Computed values

Co₃Y₃Zn [Cmcm, no. 63] by r2SCAN meta-GGA => average volume per atom 19.1 Å^3/atom
Au₄Hf [Pnma, no. 62] by r2SCAN meta-GGA => average volume per atom 17.8 Å^3/atom
Fr2HgCl2F2 [I4/mmm] by r²SCAN+rVV10 => average volume per atom 28.0 Å^3/atom
AgAuCu₄ [F4̄3m, no. 216] by r2SCAN meta-GGA => average volume per atom 13.5 Å^3/atom
Pb3AtBr5 [C2/m] by r²SCAN+rVV10 => average volume per atom 39.1 Å^3/atom
CaCu₂Sn₂ [C2/m, no. 12] by r2SCAN meta-GGA => average volume per atom 21.1 Å^3/atom
Cu₂SnTi [Pmmn, no. 59] by r2SCAN meta-GGA => average volume per atom 15.7 Å^3/atom
SrAgPoF [P4/nmm] by r2SCAN meta-GGA => average volume per atom 24.0 Å^3/atom
Cs₃PbSe₈U₃ [R3̄m, no. 166] by r²SCAN+rVV10 => average volume per atom 35.1 Å^3/atom
CdF₆GaLi [P3̄1c, no. 163] by r2SCAN meta-GGA => average volume per atom 11.8 Å^3/atom
AlGe₄Pt₃Sr₂ [P4̄m2, no. 115] by r2SCAN meta-GGA => average volume per atom 19.8 Å^3/atom
Hf₂OZr [Pnna, no. 52] by r2SCAN meta-GGA => average volume per atom 17.5 Å^3/atom
In₈IrY₂ [P4/mmm, no. 123] by r2SCAN meta-GGA => average volume per atom 23.5 Å^3/atom
Cr3Fe3GeAs2 [P-62m] by r2SCAN meta-GGA => average volume per atom 14.2 Å^3/atom
IrPt₃Sb₄Sr₂ [P4̄m2, no. 115] by r2SCAN meta-GGA => average volume per atom 23.2 Å^3/atom
Ce2TeF4 [R-3m] by r²SCAN+U => average volume per atom 17.7 Å^3/atom
AuInSb [P3m1] by r²SCAN+rVV10 => average volume per atom 24.2 Å^3/atom
Cu15ZnAl4 [P4/mmm] by r2SCAN meta-GGA => average volume per atom 12.0 Å^3/atom
BiF₆HgK [P3̄1c, no. 163] by r2SCAN meta-GGA => average volume per atom 19.1 Å^3/atom
GdNaO₈S₂ [P2₁/m, no. 11] by r2SCAN meta-GGA => average volume per atom 12.9 Å^3/atom
Ag₂FeMn₂O₁₂P₃ [C2, no. 5] by r²SCAN+U => average volume per atom 11.5 Å^3/atom
GeIrMg [P4/nmm, no. 129] by r2SCAN meta-GGA => average volume per atom 17.1 Å^3/atom
Tl2BeCl4 [P21/m] by r²SCAN+rVV10 => average volume per atom 25.9 Å^3/atom
C₁₄H₁₆N₂S [P1̄, no. 2] by r²SCAN+rVV10 => average volume per atom 9.2 Å^3/atom
AmCmV₂O₈ [I4̄m2, no. 119] by r2SCAN meta-GGA => average volume per atom 14.3 Å^3/atom
CaO₁₂P₄Rb₂ [I4̄, no. 82] by r2SCAN meta-GGA => average volume per atom 14.9 Å^3/atom
Cu₂Er₂O₅ [Pna2₁, no. 33] by r2SCAN meta-GGA => average volume per atom 12.7 Å^3/atom; vs measured: volume 12.95 Å³/atom (diffraction)
Gd₇I₁₂Ru [R3̄, no. 148] by r²SCAN+rVV10 => average volume per atom 36.9 Å^3/atom
F₁₂GaNa₆ [R3̄, no. 148] by r2SCAN meta-GGA => average volume per atom 13.0 Å^3/atom
AgBiSe₃Sn [P2₁/m, no. 11] by r²SCAN+rVV10 => average volume per atom 26.2 Å^3/atom
B₂Co₅Sc₂V [P4/mbm, no. 127] by r2SCAN meta-GGA => average volume per atom 11.2 Å^3/atom
Tl3MnPa2S6 [C2/m] by r²SCAN+rVV10 => average volume per atom 24.9 Å^3/atom